{"compound": "Ni3Si4", "space_group": "No. 166", "method": "DFT-r2SCAN", "bulk modulus [GPa]": 175}
{"compound": "yttrium orthoaluminate", "space_group": "No. 62", "method": "r2SCAN+U", "bulk modulus [GPa]": 210, "experimental value": "bulk modulus 192 GPa (isothermal equation of state from diffraction to 8.8 GPa)"}
{"compound": "InPd5Te", "space_group": "No. 123", "method": "DFT-r2SCAN", "bulk modulus [GPa]": 138}
{"compound": "Sb8Se3", "space_group": "No. 166", "method": "r2SCAN+rVV10", "bulk modulus [GPa]": 38}
{"compound": "C2Sc2Ta", "space_group": "No. 164", "method": "DFT-r2SCAN", "bulk modulus [GPa]": 139}
{"compound": "Mg2N3Nb", "space_group": "No. 15", "method": "DFT-r2SCAN", "bulk modulus [GPa]": 155}
{"compound": "N4Ti4V", "space_group": "No. 87", "method": "DFT-r2SCAN", "bulk modulus [GPa]": 226}
{"compound": "CaNiZn", "space_group": "No. 189", "method": "DFT-r2SCAN", "bulk modulus [GPa]": 68}
{"compound": "tetragonal dimanganese boride", "space_group": "No. 140", "method": "DFT-r2SCAN", "bulk modulus [GPa]": 218}
{"compound": "Cu2Se2Tl", "space_group": "No. 139", "method": "r2SCAN+rVV10", "bulk modulus [GPa]": 47}
{"compound": "Be2P4SiSn", "space_group": "No. 82", "method": "r2SCAN+rVV10", "bulk modulus [GPa]": 90}
{"compound": "CsSmMnSe3", "space_group": "Cmcm", "method": "DFT-r2SCAN", "bulk modulus [GPa]": 24}
{"compound": "LaNi3Ge2", "space_group": "P63/mmc", "method": "DFT-r2SCAN", "bulk modulus [GPa]": 126}
{"compound": "murdochite-type Ni6MnO8", "space_group": "Fm-3m", "method": "DFT-r2SCAN", "bulk modulus [GPa]": 187}
{"compound": "AsHS2", "space_group": "No. 9", "method": "DFT-r2SCAN", "bulk modulus [GPa]": 11}
{"compound": "Ca5Al2", "space_group": "P21/m", "method": "DFT-r2SCAN", "bulk modulus [GPa]": 27}